Ba3Sn5 in Cmcm, +2% biaxial strain in the (001) plane by r2SCAN meta-GGA => cell length a 11.33 angstrom, unit-cell edge length b 9.310 angstrom, c-axis lattice parameter 11.11 angstrom, mass per unit volume 5.697 g/cm3, nearest-neighbor distance averaged over all atoms 3.226 angstrom, shortest Ba–neighbor distance in the first coordination shell 3.488 angstrom; vs measured: Ba3Sn5 (Cmcm): a = 10.995, b = 8.987, c = 11.176 Å (diffraction, on the paper's own axes)